When a sheet of Sc2InAl3S3Te6 is calculated with GGA-PBE (remark: doubtful), the work function Φ is 5.2 eV. We ran LDA on InAlO3 [Cm] (remark: doubtful) and found that its hole effective mass (harmonic mean over directions) is 3.009 mₑ. We ran GGA-PBE on YIn3N4 [Pm-3m] and found that its D(E) averaged from about 0.4 eV below to about 0.4 eV above EF is 0.053 states/eV per atom. We ran GGA-PBEsol on O incorporated on the N sublattice (next to 3 Mo and 3 V) in VTiMo2N4 [#164] (doped with 6.25% oxygen) and found that its D(E) averaged from about 0.4 eV below to about 0.4 eV above EF is 0.398 states/eV per atom. When the Mg4SiGe (11-20) surface [#166] (4.5 Å slab) is calculated with GGA-PBEsol, the average nearest-neighbor distance is 2.683 Å, the separation of the film's two opposite outermost atomic planes is 2.276 Å and the smallest interatomic separation is 2.678 Å. In experiments on SiO2 (quartz, P3121), the mean surface energy is 0.78 J/m² (powder). We ran PET-OMat-S (machine-learned potential) on the (0001) surface of alpha-quartz SiO2 [P3221] (5.5 Å film) and found that its specific surface energy is 2.2 J/m^2. We ran GGA-PBE on WIrO4 [Cmmm] and found that its elastic Debye temperature θD is 436.6 K. We ran GGA-PBE on the (010) surface of CdZnO2 [Cm] (3.4 Å film) and found that its ionization energy is 5.6 eV. As measured, bulk SnSe (orthorhombic (GeS-type, Pnma)) has a smallest direct gap of 1.07 eV (single crystal, 20 K, photoreflectance). We ran HSE on the rock-salt SnSe (110) surface (8.4 Å slab) and found that its computed min. direct gap is 1.344 eV. When a sheet of HfVS4 [P2/m] (2 layers) is calculated with LDA, the work function Φ is 6.0 eV. We ran GGA-PBE on the (010) surface of In4AlP3Sb2 [R3m] (6.4 Å film) and found that its computed min. direct gap is 0.500 eV. We ran GGA-PBEsol on Ti2SiGe3 [#13] and found that its D(E) averaged from about 0.4 eV below to about 0.4 eV above EF is 0.367 states/eV per atom. When Al substituting for Si in VPtSi [F-43m] (25% Al) is calculated with LDA, the D(E) averaged from about 0.4 eV below to about 0.4 eV above EF is 0.823 states/eV per atom. When a free-standing 2D crystal of Al3In2GaTe3Se3 is calculated with HSE06@PBE (remark: doubtful), the ionization energy is 5.9 eV. When Si incorporated on the Sb sublattice in OsSb2 [#58] (1 of 16 replaced) is calculated with GGA-PBE, the length of lattice vector a is 5.991 Å, the unit-cell edge length b is 6.722 Å, the length of lattice vector c is 3.232 Å, the ⟨d⟩ from the doped site to its 6 NNs is 2.798 Å and the volume change per atom is -1.516 %. When the VTiCN (11-20) surface [#160] (4.4 Å slab) is calculated with vdW-DF2, the D(E) averaged from about 0.2 eV below to about 0.2 eV above EF is 0.523 states/eV per atom.